Within DFT-LDA, trigonal PbGe2C [P3m1] is found to have a lowest optical phonon at the zone centre (negative if imaginary) of 39.75 cm⁻¹. antifluorite Li2Te [Fm-3m] was studied in rSCAN, where its lowest optical phonon at the zone centre (negative if imaginary) equals 248.2 cm⁻¹. PtAl2 [I4/mmm] (-3% biaxial strain in the (001) plane, other dimensions held) was studied in GGA-PBE, where its lowest optical phonon at the zone centre (negative if imaginary) equals 184.1 cm⁻¹. Experiment gives Si3N4 (P63/m) an electronic permittivity of 4 and a refractive index of 2.05 (β, at 589 nm, least principal value). β-Si3N4 was studied in GGA-PBEsol, where its lowest optical phonon at the zone centre (negative if imaginary) equals 174.0 cm⁻¹, its mean electronic relative permittivity equals 4.317, its long-wavelength refractive index (mean over directions) equals 2.078 and its birefringence (extraordinary less ordinary index) equals 0.019. InAlO3 [P63/mmc] was studied in PET-MAD-S 1.6 (machine-learned potential), where its lowest optical phonon at the zone centre (negative if imaginary) equals 96.78 cm⁻¹. Within PET-MAD-S 1.6 (machine-learned potential), Al4As3Sb [Pmm2] (-0.8% biaxial strain in the (100) plane) is found to have a lowest optical phonon at the zone centre (negative if imaginary) of 69.47 cm⁻¹. Al4P3As [Amm2] was studied in GFN1-xTB (tight binding), where its lowest optical phonon at the zone centre (negative if imaginary) equals 68.57 cm⁻¹. cubic Au3Sn [Pm-3m] was studied in GGA-PBEsol, where its lowest optical phonon at the zone centre (negative if imaginary) equals 47.39 cm⁻¹.